crystal & symmetry & experimental value & functional & mean atomic volume [A^3/atom] \\
\hline
V2N (divanadium nitride) & Pnnm & - & r²SCAN & 10.3 \\
wurtzite MnO & P63mc & volume = 13.26 Å³/atom (diffraction) & r2SCAN+rVV10 & 12.7 \\
ZrK2Se3 & Cmc21 & - & PBE & 33.7 \\
BiYCl6 & P-6 & - & r2SCAN+D4 & 24.5 \\
Ga2BaSiSe6 & P1 & - & r2SCAN+rVV10 & 26.2 \\
LuFeSi & Pnma & - & r²SCAN & 16.7 \\
CePt2Si2 & P4/nmm & - & PBE & 17.8 \\
AgK2P & Cmcm & volume = 28.14 Å³/atom (diffraction) & r2SCAN+rVV10 & 27.4 \\